{"compound": "Al₃SbTe₂", "space_group": "#71", "method": "PET-OMAD-S (machine-learned potential)", "remark": "without LO-TO splitting", "highest phonon wavenumber at q = 0 (without LO–TO splitting) [cm⁻¹]": 222}
{"compound": "CeZrPd₂Sb₂", "space_group": "#164", "method": "HSE06", "remark": "not the ground state", "density of states N(E) averaged over approximately EF ± 0.2 eV [states/eV per atom]": 0.359, "electron spin polarization in an energy window around EF [%]": -5.51, "highest spin magnetic moment among all atomic sites [μB]": 1.012}
{"compound": "ZrPtZn", "space_group": "#189", "method": "HSE06", "remark": "without LO-TO splitting", "highest phonon wavenumber at q = 0 (without LO–TO splitting) [cm⁻¹]": 216}
{"compound": "ScAl₃N₄", "space_group": "#156", "system": "+1% isotropic strain within the (0001) plane", "method": "PBEsol", "remark": "without LO-TO splitting", "highest phonon wavenumber at q = 0 (without LO–TO splitting) [cm⁻¹]": 786}
{"compound": "ZrTiZn₄", "space_group": "#216", "system": "+0.75% isotropic strain within the (001) plane", "method": "PBEsol", "remark": "without LO-TO splitting", "highest phonon wavenumber at q = 0 (without LO–TO splitting) [cm⁻¹]": 296}
{"compound": "WMoS₃Te", "space_group": "#156", "method": "HSE06+D3(BJ)", "remark": "without LO-TO splitting", "highest phonon wavenumber at q = 0 (without LO–TO splitting) [cm⁻¹]": 488}
{"compound": "ZnIn₄As₄Se", "space_group": "#160", "method": "PBEsol", "elastic tensor component C44 [GPa]": 22.66, "Poisson's ratio (Hill)": 0.301, "speed of sound (longitudinal, polycrystalline) [km/s]": 4.038, "vt (polycrystal) [km/s]": 2.155, "elastic Debye temperature θD [K]": 238.4}
{"compound": "NiGaP", "space_group": "#216", "method": "MACE-MPA-0 (machine-learned potential)", "bulk modulus K [GPa]": 99}
{"compound": "YCo3B2", "space_group": "P6/mmm", "method": "HSE06", "remark": "without LO-TO splitting", "highest phonon wavenumber at q = 0 (without LO–TO splitting) [cm⁻¹]": 588}
{"compound": "Ti₃Ni₂Zn₃", "space_group": "#189", "system": "with the lattice vectors of Ti₃Ni₂Au₃", "method": "optPBE-vdW", "density of states N(E) averaged over approximately EF ± 0.2 eV [states/eV per atom]": 0.990}
{"compound": "ZnCd₃S₄", "space_group": "#121", "method": "HSE06", "theoretical VBM–CBM gap [eV]": 2.35}
{"compound": "NbTaAl₂", "space_group": "#65", "method": "PET-OMAD-S (machine-learned potential)", "volume per atom [A^3/atom]": 16.4}
{"compound": "LaYCu₂In₆", "space_group": "#38", "method": "PBEsol", "volume per atom [A^3/atom]": 22.6}
{"compound": "Cs₂CoS₂F", "space_group": "#164", "method": "PBEsol", "ΔHf [eV atom⁻¹]": -1.28}
{"compound": "Al4B2As3Sb3", "space_group": "P3m1", "method": "PET-OMat-S (machine-learned potential)", "elastic tensor component C44 [GPa]": 27.68, "Poisson's ratio (Hill)": 0.306, "empirically estimated Vickers hardness [GPa]": 4.105, "speed of sound (longitudinal, polycrystalline) [km/s]": 4.794, "vt (polycrystal) [km/s]": 2.534, "elastic Debye temperature θD [K]": 294.3}
{"compound": "NaICl₂", "space_group": "#15", "method": "PBE0", "theoretical VBM–CBM gap [eV]": 3.51}
{"compound": "hexagonal-diamond Ge", "space_group": "P63/mmc", "system": "+2.4% biaxial strain in the (11-20) plane", "method": "Tersoff (force field)", "volume per atom [A^3/atom]": 23.5, "experimental value": "unstrained Ge (Fd-3m): volume 22.64 Å³/atom (298 K, diffraction)"}
{"compound": "GaAl₂B₂As₅", "space_group": "#44", "method": "PET-OMAD-S (machine-learned potential)", "remark": "without LO-TO splitting", "highest phonon wavenumber at q = 0 (without LO–TO splitting) [cm⁻¹]": 611}
{"compound": "VAu₃", "space_group": "#139", "method": "r²SCAN", "remark": "not the ground state", "volume per atom [A^3/atom]": 16.9}
{"compound": "Ta₈Co₂SiGe", "space_group": "#89", "method": "LDA", "volume per atom [A^3/atom]": 15.4}
{"compound": "HfNiTi2Si4", "space_group": "Pm", "method": "mBEEF", "ΔHf [eV atom⁻¹]": -0.46}
{"compound": "BaCaCd₂Ag₂", "space_group": "#164", "system": "with the lattice vectors of BaCaAu₂Ag₂", "method": "r2SCAN+SOC", "theoretical VBM–CBM gap [eV]": 0.00}
{"compound": "MnNi₅", "space_group": "#65", "system": "with the lattice vectors of TaNi₅", "method": "HSE06", "density of states N(E) averaged over approximately EF ± 0.2 eV [states/eV per atom]": 0.306, "electron spin polarization in an energy window around EF [%]": -31.55, "highest spin magnetic moment among all atomic sites [μB]": 3.992}
{"compound": "MgHg3SeTe2S", "space_group": "Pm", "method": "WC", "volume per atom [A^3/atom]": 28.9}